| formula | symmetry | method | remark | Pugh ratio (K/G) | longitudinal sound velocity v_L [km/s] | S-wave velocity V_S [km/s] | Debye velocity [km/s] | Debye temp. [K] | κ_min [W/mK] | measured |
|---|---|---|---|---|---|---|---|---|---|---|
| AlGa3La2 | No. 69 | DFT (r2SCAN) | metallic, and in good metals electrons carry most of the heat | 1.27 | 4.99 | 3.09 | 3.41 | 350 | 0.74 | - |
| Al2Zn3Ag4 | No. 2 | DFT (r2SCAN) | metallic, and in good metals electrons carry most of the heat | 2.38 | 4.52 | 2.35 | 2.63 | 313 | 0.82 | - |
| Ti6Sb2S | No. 189 | DFT (r2SCAN) | metallic, and in good metals electrons carry most of the heat | 2.24 | 5.88 | 3.11 | 3.47 | 401 | 1.0 | - |
| C4H8CdCl2N8 | P21/c | r2SCAN+rVV10 | - | 2.13 | 3.87 | 2.08 | 2.33 | 309 | 0.89 | - |
| Ir5Nd | No. 191 | DFT (r2SCAN) | metallic, and in good metals electrons carry most of the heat | 2.52 | 4.66 | 2.37 | 2.66 | 305 | 0.78 | - |
| RuNiSc4 | No. 123 | DFT (r2SCAN) | metallic, and in good metals electrons carry most of the heat | 1.89 | 5.38 | 3.00 | 3.34 | 368 | 0.87 | - |
| Cs2KPaSe4 | P2/m | r2SCAN+rVV10 | - | 1.79 | 3.10 | 1.75 | 1.95 | 177 | 0.34 | - |
| Sc2SiP | Cmcm | DFT (r2SCAN) | metallic, and in good metals electrons carry most of the heat | 1.48 | 7.57 | 4.51 | 4.99 | 561 | 1.3 | - |
| Al4CoBa | No. 51 | DFT (r2SCAN) | metallic, and in good metals electrons carry most of the heat | 1.36 | 5.30 | 3.23 | 3.57 | 388 | 0.87 | - |
| Ga6Zn6Y | No. 71 | DFT (r2SCAN) | metallic, and in good metals electrons carry most of the heat | 5.05 | 3.76 | 1.49 | 1.69 | 197 | 0.57 | - |
| Li5Rb2B7O14 | No. 40 | DFT (r2SCAN) | - | 1.40 | 5.50 | 3.33 | 3.68 | 494 | 1.4 | - |
| Mg2VN3 | Cmc21 | DFT (r2SCAN) | - | 2.34 | 8.09 | 4.22 | 4.72 | 614 | 1.8 | - |
| Sr2MnZn2As2O2 | I4/mmm | DFT (r2SCAN) | metallic, and in good metals electrons carry most of the heat | 1.70 | 4.78 | 2.74 | 3.05 | 348 | 0.84 | Debye temperature = 252 K (polycrystal, calorimetric, T^3 term of heat capacity) |
| Sr3Au2Ge2 | C2/m | DFT (r2SCAN) | metallic, and in good metals electrons carry most of the heat | 2.03 | 3.36 | 1.83 | 2.04 | 201 | 0.43 | - |
| Ba3NiAu | C2/m | r2SCAN+rVV10 | metallic, and in good metals electrons carry most of the heat | 1.82 | 2.16 | 1.22 | 1.35 | 118 | 0.22 | - |
| GaPt4Pd4 | No. 139 | DFT (r2SCAN) | metallic, and in good metals electrons carry most of the heat | 3.87 | 4.34 | 1.90 | 2.15 | 260 | 0.75 | - |
| CuPt9Mg2 | No. 123 | DFT (r2SCAN) | metallic, and in good metals electrons carry most of the heat | 2.71 | 4.32 | 2.15 | 2.41 | 292 | 0.79 | - |
| FeP2TeO8 | No. 2 | r2SCAN+U | - | 1.13 | 3.35 | 2.13 | 2.34 | 289 | 0.73 | - |
| RuCoSc6 | No. 139 | DFT (r2SCAN) | metallic, and in good metals electrons carry most of the heat | 1.91 | 5.40 | 3.00 | 3.34 | 362 | 0.84 | - |
| FePd2O6 | P-31m | r2SCAN+rVV10 | - | 1.75 | 4.71 | 2.69 | 2.99 | 399 | 1.1 | - |
| K2SbCl5 | No. 14 | r2SCAN+rVV10 | - | 2.20 | 3.24 | 1.73 | 1.93 | 189 | 0.41 | - |
| Al3Zn5Sr2 | No. 115 | DFT (r2SCAN) | metallic, and in good metals electrons carry most of the heat | 1.95 | 4.53 | 2.50 | 2.79 | 302 | 0.70 | - |
| NpLi4O5 | No. 87 | DFT (r2SCAN) | - | 1.54 | 5.38 | 3.18 | 3.52 | 490 | 1.4 | - |
| RhYCa3O6 | No. 167 | DFT (r2SCAN) | - | 2.20 | 6.48 | 3.45 | 3.85 | 492 | 1.4 | - |